How well do first-principles methods describe K2Pb3(CO3)3F2 (P63/mmc)?

Band gap
- experiment: 4.32 eV (optical gap, powder, UV-vis diffuse reflectance)
- calculated, PBE+D3(BJ): 3.37 eV
- calculated, r²SCAN+rVV10: 3.88 eV
- calculated, DFT-HSE06: 4.64 eV

Lattice constant a
- experiment: 5.299 Å (293 K, diffraction)
- calculated, PBE+D3(BJ): 5.319 Å

Lattice constant c
- experiment: 23.233 Å (293 K, diffraction)
- calculated, PBE+D3(BJ): 23.32 Å

Volume
- experiment: 14.87 Å³/atom (293 K, diffraction)
- calculated, r²SCAN+rVV10: 14.57 Å³/atom
- calculated, PBE+D3(BJ): 15.03 Å³/atom
- calculated, MACE-MPA-0+D3(BJ) (machine-learned potential): 15.4 Å³/atom